[PBEsol+DMFT] Pt2Pd2Rh [C2/m, #12]: highest long-lived on-site d-electron moment in the paramagnetic (PM) phase = 0.305 μB, maximum instantaneous local moment of a d shell = 1.296 μB, effective mass enhancement = 1.166
[r2SCAN] Ag4HF3 [Pm-3m]: atomic volume = 14.2 Å^3/atom
[r2SCAN] Cr2CN [Pmma, #51]: electronic density of states near the Fermi level (within about 0.4 eV) = 0.523 states/eV per atom, energy relative to the P-6m2 ordering = 6.866 meV/atom
[HSE06] HAlTeO5 [C2/c, #15]: mass per unit volume = 4.178 g cm⁻³, mean nearest-neighbor separation = 1.602 Å, unit cell dimension a = 7.582 Å, lattice constant b = 7.728 Å, unit-cell edge length c = 7.346 Å, cell angle beta (conventional cell) = 119.5 °
[HSE06] α-TeO2 [P41212, #92], +2% (001) biaxial strain: atomic volume = 15.7 Å^3/atom; vs lab value: unstrained TeO2 (P41212): volume = 14.70 Å³/atom (diffraction)
[LDA] HgSbAs [P3m1, #156]: single-crystal elastic constant C13 = 67.72 GPa, single-crystal elastic constant C33 = 101.9 GPa, single-crystal elastic constant C44 = 36.59 GPa, Poisson's ratio from the Hill-averaged bulk and shear moduli = 0.344, longitudinal acoustic velocity (polycrystalline average) = 3.448 km/s, polycrystalline shear wave velocity = 1.679 km/s
[BEEF-vdW] BiRuO3 [Pm-3m]: magnetization M = 0.22 μ_B/atom
[r2SCAN+D3(BJ)] HfWS2Te2 [P-3m1, #164], at 3 GPa: electronic density of states near the Fermi level (within about 0.4 eV) = 0.428 states/eV per atom
[r2SCAN] Sn5AgSb4 [I4/mmm, #139]: mass per unit volume = 7.056 g cm⁻³, mean nearest-neighbor separation = 2.993 Å, unit cell dimension a = 4.299 Å, unit-cell edge length c = 30.27 Å, average Ag-site bond length (6 nearest neighbors) = 2.989 Å
[HSE06] Pt5Pd3 [R-3m] (remark: doubtful: it includes the strain energy of another functional's geometry): ΔEf = -0.07 eV/atom
[SevenNet-0 (machine-learned potential)] YZrTiNi9 [R3m], -2% biaxial strain in the (0001) plane: atomic volume = 13.1 Å^3/atom
[LDA] Cd4Se2STe [Cm] (remark: doubtful: the gap is so narrow that the bands may be crossed or inverted): calculated band gap = 0.06 eV
[SevenNet-l3i5 (machine-learned potential)] Sc2Bi2BaSe7 [R32, #155]: atomic volume = 42.8 Å^3/atom
[r2SCAN] VNiCo4S8 [R3m, #160], +3% (0001) biaxial strain, out-of-plane dimension fixed: largest local spin magnetic moment μ_spin = 2.241 μB, elastic strain energy = 23.45 meV/atom, average in-plane stress (σxx + σyy)/2 (tensile > 0) = 7.791 GPa
[PBEsol] V7NbC8 [P3m1, #156]: electronic density of states near the Fermi level (within about 0.4 eV) = 0.697 states/eV per atom
[r2SCAN] V2LaO6 [C2/m, #12], lattice parameters set to ScV2O6 values: electronic density of states near the Fermi level (within about 0.2 eV) = 0.411 states/eV per atom, spin polarization near the Fermi level = 100 %, largest local spin magnetic moment μ_spin = 0.526 μB